First-principles data

Compound, Symmetry, System, Method, Remark, Result, lab value
Hg4Mg3Se2Te5, #160, -, AM05, doubtful: it includes the strain energy of another functional's geometry, heat of formation -0.5 eV per atom, -
NaSr2AcTe2Se2, #10, -, PBEsol, -, Hill shear modulus 22.53 GPa; E_Hill 56.65 GPa; maximum zone-centre vibrational frequency of the computational cell 176.2 cm-1; excess enthalpy over a mechanical mixture of P2/m NaSr2AcTe4 and P2/m NaSr2AcSe4 9.509 meV/atom; VRH Poisson's ratio 0.257; polycrystalline longitudinal elastic wave velocity vl 3.592 km/s, -
Ag6As2O6SeS, #146, -, r2SCAN+D3(BJ), doubtful, static εr 12, -
NaAcSbH, P-6m2, +1% uniaxial strain along [0001], HSE06, without LO-TO splitting, top zone-centre optical mode 831 cm-1, -
In3Al2As3Sb2, #160, "+3% (10-10) biaxial strain, out-of-plane dimension fixed", PBEsol, -, min. optical phonon freq. at Γ (imag. as negative) 30.19 cm-1, -
TiAg3, #194, -, HSE06, -, computed bandgap energy 0.0 eV, -
MgCdSi2P4, #82, -, PBEsol, -, cell volume per atom 21 Å^3/atom, -
KRb3Sr4Bi4, I4mm, -, r²SCAN, doubtful, hole eff. mass (directional harmonic avg.) 0.961 m_0, -
WPtAgAl, #216, -, PBEsol, -, second-order elastic constant C44 80.17 GPa; VRH Poisson's ratio 0.390; polycrystalline longitudinal elastic wave velocity vl 4.396 km/s; transverse wave speed cT in a polycrystalline solid 1.870 km/s; Debye temperature from elastic wave velocities 254.0 K, -
Sr2BiH2, #139, -, HSE06, -, min. optical phonon freq. at Γ (imag. as negative) 74.58 cm-1, -
KCuC2, #123, -, MACE-MPA-0 (machine-learned potential), -, cell volume per atom 22 Å^3/atom, KCuC2 (P42/mmc): volume = 22.92 Å³/atom (diffraction)
BSi2As, #122, -, r²SCAN, -, density 3.631 g/cc; mean distance to the closest neighbouring atom 2.117 angstrom; length of lattice vector a 5.084 angstrom; c 10.04 angstrom; average of the 4 shortest interatomic distances from the As site 2.389 angstrom, -
AgZnVO4, I-4, -, HISS, -, computed bandgap energy 4.8 eV, -
Ba2AsI, #166, -, GLLB-SC, -, conduction-band effective mass 0.49 m_0, -
InAl3Ga3P4Sb3, #8, under biaxial strain of +1.5% in the (001) plane, r²SCAN, without LO-TO splitting, top zone-centre optical mode 411 cm-1, -
AgF, P63/mmc, +2.4% biaxial strain in the (0001) plane, HSE06, doubtful: it relaxed to a cell whose proportions differ from the given one's by over 8%, computed bandgap energy 1.6 eV, unstrained AgF (Fm-3m): band gap = 2.8 eV